Computed values

Formula & Symmetry & Case & Method & Remark & Result & measured \\
\hline
Ba2TiSiO6 & Fm-3m & - & r2SCAN+D3(BJ) & - & isotropic Poisson ratio (VRH) 0.231; longitudinal acoustic velocity (polycrystalline average) 7.647 km/s; shear sound speed (polycrystalline) 4.522 km/s; θ$_{D}$ from the mean sound velocity 658.5 K & - \\
ordered CdTe$_{0.5}$S$_{0.5}$ & P4/mmm, #123 & - & PBE & - & average DOS within approximately ±0.2 eV of the Fermi level 0.221 states/eV per atom; average Fermi velocity 5.042 10⁵ m/s & - \\
Sr$_{2}$NiMoO$_{6}$ (strontium nickel molybdate) & I4/m, #87 & uniaxial strain ε = +1% along [100] & r2SCAN & - & mean atomic volume 12 A^3/atom & unstrained Sr2NiMoO6 (I4/m): volume 12.16 Å³/atom (diffraction) \\
tantalum tungsten nitride (Ta$_{5}$WN$_{6}$) & R3, #146 & P = 6 GPa & PBEsol & doubtful & average DOS within approximately ±0.4 eV of the Fermi level 0.380 states/eV per atom & - \\
Ga2PAs & P-4m2 & -0.5% biaxial strain in the (100) plane & PW91 & - & mean atomic volume 22 A^3/atom & - \\
sodium zinc bromide (Na$_{2}$ZnBr$_{4}$) & Pnma, #62 & -0.8% (001) biaxial strain & PBEsol & - & theoretical band gap 3.7 eV & - \\
ordered Sn$_{0.125}$Si$_{0.875}$C & R3m, #160 & - & PBE & - & ε$_{s}$ 11 & - \\
intermetallic IrCoAl$_{2}$ & P4/mmm, #123 & - & PBEsol & - & mean atomic volume 12 A^3/atom & - \\
Ag$_{2}$AsO$_{3}$F & C2/c, #15 & uniaxial strain ε = -4.5% along [100] & PBEsol & - & cell parameter a 9.328 angstrom; lattice constant b 5.521 angstrom; lattice parameter c 15.38 angstrom; ρ$_{calc}$ 6.032 g/cm3; nearest-neighbor distance averaged over all atoms 1.879 angstrom; shortest Ag–neighbor distance in the first coordination shell 2.261 angstrom & - \\
intermetallic ZrIn & Pm$\bar{3}$m, #221 & - & vdW-DF-cx & without LO-TO splitting & highest phonon wavenumber at q = 0 (without LO–TO splitting) 175 cm-1 & - \\
CrI$_{2}$ (chromium(II) iodide) & - & two-dimensional structure & PBE & - & theoretical band gap 0.4 eV & - \\
hcp Au & P63/mmc & +0.8% biaxial strain in the (11-20) plane & PBE & - & lowest zone-center optical phonon frequency (negative if imaginary) 33.86 cm-1 & - \\
Na3LiEu2Si8 & Ima2 & - & PBE+U & - & cell parameter a 9.013 angstrom; lattice constant b 17.83 angstrom; lattice parameter c 8.185 angstrom & - \\
PbMg2N2 & P-3m1 & - & HSE06 & doubtful: the step to a band edge, which was taken from another method's bands, may not hold here & theoretical minimum vertical band gap 0.797 eV & - \\
BiSb$_{3}$S$_{6}$ & - & two-dimensional structure & GLLB-SC & - & theoretical band gap 2.9 eV & - \\
Ba2ZrHfO6 & P4/mmm & - & PBEsol & - & mean atomic volume 15 A^3/atom & - \\
gallium aluminum nitride (Ga$_{2}$AlN$_{3}$) & P3m1, #156 & - & PBEsol & - & ε$_{s}$ 10 & - \\
HfSnSi$_{2}$O$_{8}$ & P2, #3 & - & RPBE & - & theoretical minimum vertical band gap 3.789 eV & - \\
Cu3Ni3In2Sb2 & Pmm2 & on the lattice of Pd3Ni3In2Sb2 & PBEsol & - & average DOS within approximately ±0.2 eV of the Fermi level 0.390 states/eV per atom & - \\
wurtzite aluminum nitride & P6$_{3}$mc, #186 & +1.6% (10$\bar{1}$0) biaxial strain & CHGNet 0.3.0+D3(BJ) (machine-learned potential) & - & E$_{strain}$ 4.511 meV atom⁻¹; mean in-plane stress σ$_{∥}$ (positive = tensile) 4.659 GPa & - \\
InScSTe$_{2}$ & - & two-dimensional structure, strained -1% along both in-plane axes & HSE06 & doubtful & electron affinity 4.4 eV & - \\
cubic strontium titanate & - & uniaxial strain ε = +1% along [001] & HSE06 & - & theoretical band gap 3.2 eV & unstrained SrTiO3 (cubic perovskite, Pm-3m): band gap 3.3 eV (indirect, approximate) \\
melilite Sr$_{2}$FeSi$_{2}$O$_{7}$ & - & - & PBE+U & - & theoretical E$_{CBM}$ − E$_{VBM}$ over the mesh k-points only (may exceed the true E$_{g}$, taken as 0 if below 0.1 eV) 2.89 eV & - \\
hafnium tungsten titanium carbide (HfWTi$_{3}$C$_{5}$) & R3m, #160 & uniaxial strain ε = +1% along [0001] & PBEsol & - & average lateral strain -0.231 % & - \\
IrCu & R-3m & - & PBE & - & formation energy 0.1 eV per atom & - \\
ordered BaZr$_{0.5}$Ti$_{0.5}$O$_{3}$ & P4mm, #99 & +3% (110) biaxial strain & PET-OMAD-S (machine-learned potential) & - & mean atomic volume 14 A^3/atom & - \\
lanthanum manganese antimonide (La$_{3}$Mn$_{3}$Sb$_{4}$) & Fdd2, #43 & - & PBE & - & mean atomic volume 26 A^3/atom & - \\
chromium arsenide (Cr$_{2}$As) & P4/nmm, #129 & - & MACE-MPA-0 (machine-learned potential) & - & mean atomic volume 13 A^3/atom & volume 13.64 Å³/atom (diffraction) \\
cubic tungsten trioxide & - & - & PBEsol & - & bulk elastic modulus 250 GPa & WO3 (P21/c): bulk modulus 27 GPa \\
Co$_{2}$Si (dicobalt silicide) & P6$_{3}$/mmc, #194 & P = 4 GPa & PBEsol & - & volumetric change -1.498 % & - \\
ordered Cd$_{0.25}$Zn$_{0.75}$S$_{0.875}$Se$_{0.125}$ & P3m1, #156 & - & PW91 & - & theoretical band gap 1.4 eV & - \\
PbGe7 & Pmm2 & - & PBEsol & - & mean atomic volume 25 A^3/atom & - \\